Simulation summary

| compound | space group | case | experiment | theory | remark | result |
|---|---|---|---|---|---|---|
| FeRu | P4/nmm | -1.5% biaxial strain in the (001) plane | - | PBEsol | - | density of states within about 0.2 eV of the Fermi energy 1.090 states/eV per atom; spin polarisation in the vicinity of the Fermi level -1.65 %; maximum local spin moment 2.245 Bohr magnetons; strain energy per atom 5.516 meV per atom; mean in-plane normal stress in the tension-positive convention -4.673 GPa |
| NbMoN2 | P3m1 | at 4 GPa | - | PBEsol | - | V/N 12.1 Å^3/atom |
| CdZnSSe | P3m1 | - | Cd0.5Zn0.5S0.5Se0.5 (wurtzite, P63mc): band gap 2.43 eV (film, 300 K, optical transmission) | GW (G0W0@PBE) | - | calculated band gap Eg 1.69 eV |
| CsPbF3 | I4/mcm | - | - | vdW-DF-cx | - | heat of formation -2.69 eV/atom |
| ordered PtS0.5Se1.5 | Cm | - | - | rev-vdW-DF2 | doubtful | density of states within about 0.2 eV of the Fermi energy 0.182 states/eV per atom |
| NiBr2 | - | 2D form | - | PBEsol+U | - | net magnetic moment μ 0.67 μ_B/atom |
| InAl2BAs4 | P3m1 | - | - | PET-OMat-S (machine-learned potential) | - | bulk modulus 67 GPa |
| NaNbO3 | R3m | - | NaNbO3 (Pbcm): band gap 3.4 eV (approximate typical value) | HSE06 | - | calculated band gap Eg 3.80 eV |
| ordered Mg0.125Zn0.875S | P3m1 | - | - | PBE | - | directionally averaged hole effective mass (harmonic mean) 0.465 m0 |
| In2GaAs3 | I-4m2 | - | - | PBE | doubtful | C44 36.21 GPa; Poisson's ratio νH in the Hill approximation 0.276; estimated Vickers hardness (empirical correlation) 4.118 GPa; polycrystalline longitudinal sound velocity 4.096 km s⁻¹; polycrystalline transverse sound velocity 2.279 km s⁻¹; Debye characteristic temperature from elastic data 249.9 K |
| Cs2CdSe2O6 | R-3m | -1.5% biaxial strain in the (10-10) plane | - | PBE | - | calculated minimum vertical band gap 4.179 eV |
| Mn2Au2P | Cccm | - | - | PBE | - | lattice parameter a 6.682 Å; b lattice parameter 7.836 Å; cell parameter along the c axis 6.329 Å |
| ordered HgS0.5Se0.5 | Cm | +2.4% biaxial strain in the (001) plane | - | PET-OMAD-S (machine-learned potential) | - | V/N 27.5 Å^3/atom |
| Ca5Ge3H | I4/mcm | +6.75% shear strain between [100] and [001] | - | PBE+D3(BJ) | doubtful | density of states within about 0.4 eV of the Fermi energy 0.416 states/eV per atom |
| Ca6BiPbN2 | Fm-3m | - | - | LDA | - | calculated band gap Eg 0.00 eV |
| Li4SnO4 | P-1 | - | - | PBEsol | - | electron effective mass 0.50 m0 |